First-principles data

## chalcopyrite ZnSnSb2
HSE06, corrected for spin-orbit coupling results
theoretical E_g^dir: 0.24 eV
lab value: band gap = 0.4 eV

## rocksalt SrSe (Fm-3m)
vdW-DF3-opt2 results
remark: without LO-TO splitting
highest-frequency Γ mode without LO–TO splitting: 138 cm^-1
lab value: zone-centre TO phonon = 141 cm⁻¹

## CdO (Fm-3m)
PBE+D3 results
enthalpy of formation: -1.07 eV/atom
lab value: formation enthalpy = -61.7 kcal/mol (monteponite, 298 K)

## Ba4Ag3Ge20 (Pm-3n)
GGA-PBE results
enthalpy of formation: -0.27 eV/atom

## Ca4PrO(BO3)3 (Cm)
B3LYP results
remark: 4f levels left out
theoretical band-gap energy: 6.30 eV

## Heusler Pd2TiSn
vdW-DF3-opt2 results
average volume per atom: 16.5 Å³ per atom

## chalcopyrite CuGaSe2 (I-42d), on the r2SCAN structure
DD-RSH-CAM with spin-orbit coupling results
theoretical E_g^dir: 1.80 eV
lab value: band gap = 1.63 eV (chalcopyrite, 298 K, one of two listed values)

## Cs2ZnGe3S8 (P21/c)
PBE0 results
remark: it relaxed far from the starting structure
unit cell dimension a: 7.337 Å
b-axis lattice constant: 17.067 Å
lattice parameter c: 15.757 Å
unit-cell angle β: 120.97 °

## Tb4GaSbS9 (Aea2)
r²SCAN, corrected for spin-orbit coupling results
remark: 4f levels left out
theoretical band-gap energy: 2.54 eV
lab value: band gap = 2.44 eV (orthorhombic)

## rhombohedral TiF3 (R-3c)
MACE-MPA-0 (a learned potential that was trained on PBE), at its own relaxed structure and not DFT's results
remark: in space group Pm-3m
average volume per atom: 15.5 Å³ per atom
lab value: volume = 14.53 Å³/atom (diffraction)

## HoMnO3 (P63cm)
AM05 results
elastic tensor component C33: 335 GPa
elastic tensor component C44: 94.8 GPa
elastic tensor component C66: 58.8 GPa

## Na2ZnSn2S6 (Fdd2)
HSE06+D3 results
enthalpy of formation: -0.83 eV/atom

## Na2B8O13 (P21/c)
r²SCAN+rVV10 results
energy required to separate the solid into free neutral atoms: 6.49 eV/atom

## KF (Fm-3m)
r²SCAN0 results
average volume per atom: 18.6 Å³ per atom
lab value: volume = 19.11 Å³/atom (diffraction)

## anglesite (PbSO4) (Pnma)
PBE0 results
electronic contribution to the dielectric constant: 3.27

## RbCu2VS4 (Ama2)
optB88-vdW results
unit cell dimension a: 7.366 Å
b-axis lattice constant: 18.172 Å
lattice parameter c: 5.418 Å
lab value: a = 7.382, b = 18.187, c = 5.413 Å (293 K, diffraction, on the paper's own axes)